ZrZnGa₂ (#139); r2SCAN; shear modulus: 63 GPa; modulus of elasticity: 158 GPa
Cs₂RbAl₂AsSe₃ (#31); r2SCAN+rVV10; shear modulus: 13 GPa; modulus of elasticity: 32 GPa
ScBO (#166); r2SCAN; shear modulus: 72 GPa; modulus of elasticity: 182 GPa
CsBa₂BiI₂ (#164); r2SCAN+rVV10; shear modulus: 10 GPa; modulus of elasticity: 25 GPa
Hf3N4 (I4/mmm); r2SCAN; shear modulus: 154 GPa; modulus of elasticity: 381 GPa
β-P₄S₃I₂; r2SCAN+rVV10; shear modulus: 8 GPa; modulus of elasticity: 19 GPa
CsRbMo3Tc3Sb3Se3 (P21/m); LDA; shear modulus: 17 GPa; modulus of elasticity: 44 GPa
K₂BiTeS (#2); r2SCAN+rVV10; shear modulus: 6 GPa; modulus of elasticity: 15 GPa
HgHf₂Zr₂N₃ (#194); r2SCAN; shear modulus: 93 GPa; modulus of elasticity: 240 GPa
KGdSnO₄ (#113); r2SCAN; shear modulus: 37 GPa; modulus of elasticity: 98 GPa
MoOsB4 (Pmma); r2SCAN; shear modulus: 267 GPa; modulus of elasticity: 629 GPa
SrAg₆As₂ (#123); r2SCAN; shear modulus: 23 GPa; modulus of elasticity: 62 GPa
orthorhombic NiGe (Pnma); r2SCAN; shear modulus: 71 GPa; modulus of elasticity: 184 GPa
SrCa₂N₂ (#60); r2SCAN+U; shear modulus: 36 GPa; modulus of elasticity: 91 GPa
Zn₃P₂S₈ (#118); r2SCAN; shear modulus: 22 GPa; modulus of elasticity: 57 GPa
LiGdHg₇Zn₇Se₈S₈ (#8); r2SCAN+rVV10; shear modulus: 15 GPa; modulus of elasticity: 42 GPa
γ-MoC; r2SCAN; shear modulus: 254 GPa; modulus of elasticity: 618 GPa
PtZnGa (#62); r2SCAN+rVV10; shear modulus: 53 GPa; modulus of elasticity: 141 GPa
Cs4BeGa3Ti3O12(AsO4) (P1); r2SCAN; shear modulus: 17 GPa; modulus of elasticity: 45 GPa
Ba₃CaLa₂Fe₆O₁₆ (#99); r2SCAN+U; shear modulus: 72 GPa; modulus of elasticity: 184 GPa
Y₃In₂ (#127); r2SCAN; shear modulus: 38 GPa; modulus of elasticity: 95 GPa
Tl₃TaO₄ (#173); r2SCAN; shear modulus: 5 GPa; modulus of elasticity: 11 GPa
TlSbO₃ (#163); r2SCAN+rVV10; shear modulus: 26 GPa; modulus of elasticity: 65 GPa
cubic SrVO₃; r2SCAN; shear modulus: 114 GPa; modulus of elasticity: 288 GPa [experimental value: shear modulus = 90 GPa, Young's modulus = 224 GPa]